DFT results

[AM05] MoZnF6 in R-3: maximum atom-resolved spin moment = 1.549 Bohr magnetons
[r²SCAN] Ni3Ca2As in R-3m, sheared by +1.2% between the [0001] and [11-20] axes: DOS near E_F (about ±0.2 eV) = 0.540 states/eV per atom, elastic strain energy = 0.242 meV/atom, τ = 0.398 GPa
[MACE-MPA-0 (machine-learned potential)] Ni6CrSi in P4/mmm: ΔE_f = -0.21 eV per atom
[HSE06+D3(BJ)] 1T-TaS2, -2.25% strain applied along the [11-20] axis: calculated bandgap energy = 0.00 eV
[r²SCAN] KB6 in Pm-3m: DOS near E_F (about ±0.2 eV) = 0.204 states/eV per atom, VRH shear modulus G = 112.2 GPa, VRH-averaged elastic modulus E = 265.8 GPa, elastic stiffness coefficient c11 = 357.6 GPa, elastic stiffness coefficient c12 = 31.53 GPa, elastic stiffness coefficient c44 = 87.04 GPa
[LDA] SnCo2Fe in P4/mmm, under biaxial strain of -1.6% in the (001) plane: net magnetization = 1.22 μB per atom; vs lab value: SnCo2Fe (Fm-3m): saturation moment per atom 1.295 μB (film, 5 K, magnetometry)
[r²SCAN] Li2SOH2 in P1, ordered P1 structure with 58% unlike-atom pairs: hole effective mass m_h* harmonically averaged over directions = 1.115 m_e, total energy with respect to the Pmn21-ordered phase = 24.17 meV/atom
[PBEsol] TiZrSi2Se2 in P4mm (remark: without LO-TO splitting): highest Γ-point phonon frequency = 362 cm-1
[HISS] 1:2 ordered perovskite Ta2MgBa3O9, under 6 GPa: calculated lowest direct bandgap = 5.913 eV, hole effective mass m_h* harmonically averaged over directions = 1.191 m_e
[PBEsol] paraelectric Al2BaO4, +2.4% strain applied along the [0001] axis: calculated bandgap energy = 3.97 eV; vs lab value: unstrained Al2BaO4 (P63): band gap 5.8 eV (approximate)
[HSE06] scheelite-type WPbO4: ΔE_f = -1.89 eV per atom; vs lab value: formation enthalpy -1121 kJ/mol, or -1.937 eV/atom (298 K, Kubaschewski's thermochemical tables)
[PBEsol] Ni3Pt2V3Mn2 in P4/mmm: lowest Γ-point phonon frequency excluding acoustic modes (imaginary reported as negative) = 53.11 cm-1
[PBEsol] Sc5P4S in I4/mmm, at 3 GPa: calculated bandgap energy = 0.00 eV
[PBEsol] Sn3HfBa6O14 in Amm2: volume per atom = 15.3 Å^3/atom
[PBEsol] SnCd2GeP3As in Pm: ΔE_f = 0.00 eV per atom
[r²SCAN+rVV10] ZrHfS2Se2 in Cm: a-axis length = 13.68 angstrom, cell parameter along the b axis = 3.711 angstrom, cell parameter along the c axis = 6.429 angstrom, mass density = 5.669 g/cm3, mean distance to the closest neighbouring atom = 2.587 angstrom
[rMS-RPBEl] IrNiCo8 in P3m1: net magnetization = 1.48 μB per atom
[PBEsol] Ir3Si in I4/mcm, under biaxial strain of -1% in the (110) plane: elastic strain energy = 5.240 meV/atom, average in-plane stress (σ_xx + σ_yy)/2 (tensile > 0) = -5.995 GPa
[evGW@r²SCAN] CdZnSeTe in P3m1: calculated lowest direct bandgap = 2.090 eV
[r²SCAN] Cu3FeZr4 in P4/mmm: ΔE_f = -0.11 eV per atom
[MACE-MPA-0+D3(BJ) (machine-learned potential)] WCl3Br in C2/m, under 0.5 GPa: volume per atom = 23.2 Å^3/atom
[PBEsol] Pt4Zr2HfAs4 in I-42m (remark: doubtful: the gap is so narrow that the bands may be inverted): electron effective mass m* = 0.10 m_e
[HSE06] stannite SnHgCu2Se4, under biaxial strain of +2.4% in the (001) plane: calculated lowest direct bandgap = 0.203 eV; vs lab value: unstrained SnHgCu2Se4 (stannite, I-42m): band gap 0.17 eV (300 K, direct)
[LDA] WSSe in P-6m2, -1% biaxial strain in the (0001) plane (remark: doubtful): electron effective mass m* = 0.43 m_e